DFT results

* Rb2NbMnF6 (Fm-3m): MACE-MPA-0 (machine-learned potential) cell volume per atom 17 Å3/atom
* scandium(III) sulfide (C2/c, #15): r2SCAN lattice parameter a 6.484 Å, unit-cell edge length b 10.96 Å, cell length c 6.361 Å, ρ 2.907 g/cm3, mean NN distance 2.541 Å, cell angle beta (conventional cell) 109.9 deg; vs experimental value: Sc2S3 (Fddd): density 2.91 g/cm³
* Zr4GaGeC2 (P-6m2, #187): PBEsol ρ 6.738 g/cm3, mean NN distance 2.441 Å, lattice parameter a 3.303 Å, cell length c 13.86 Å, avg. NN distance at the Ge site (12 neighbors) 3.094 Å
* NbW2Pt3 intermetallic (P4/mmm, #123): vdW-DF3-opt2 calculated Eg 0.0 eV
* lanthanum indium copper oxide (LaInCu2O4) (P2/m, #10): r2SCAN cell volume per atom 16 Å3/atom
* CdI2-type silicon disulfide: LDA cell volume per atom 17 Å3/atom; vs experimental value: SiS2 (I-42d): volume 21.34 Å³/atom (diffraction)
* YAu2Mg2 intermetallic (I4/mmm, #139): r2SCAN cell volume per atom 21 Å3/atom
* tungsten titanium boride (W2TiB2) (P4/mbm, #127): HSE06 (remark: without LO-TO splitting) maximum zone-center phonon frequency (no LO-TO splitting) 678 cm^-1